Computed values

Within r2SCAN, A15 AlV3 is found to have a density ρ of 5.26 g/cm^3, an atomization energy per atom of 4.58 eV atom⁻¹ and a total DOS at the Fermi energy of 0.90 per eV per atom. Within r2SCAN+U, RbFeO3 (P63/mmc) is found to have a density ρ of 4.13 g/cm^3 and an E_compound − E_competing phases of 113 meV/atom. Within r2SCAN, Ti2LaKO6 (P4/mmm) is found to have a ΔHf of -3.35 eV atom⁻¹. Within r2SCAN, cubic K2PtBr6 (Fm-3m) is found to have a density ρ of 4.47 g/cm^3, an E_compound − E_competing phases of -86 meV/atom and an atomization energy per atom of 2.86 eV atom⁻¹. As measured, it has a density of 4.66 g/cm³ (297 K). Within r2SCAN+rVV10, MoBa2O5 (Pnma) is found to have a volume of 15.0 A^3/atom. Within r2SCAN, BaB2F8 (P422) is found to have a volume of 15.0 A^3/atom. Measurements on BaB2F8 (C2/m) find a volume of 12.61 Å³/atom (200 K, diffraction). Within r2SCAN+D4, Li3SbSI4 (P21) is found to have a ΔHf of -0.99 eV atom⁻¹. FeTlF3 (Cmmm) was studied in r2SCAN+U, where its ΔHf equals -2.31 eV atom⁻¹.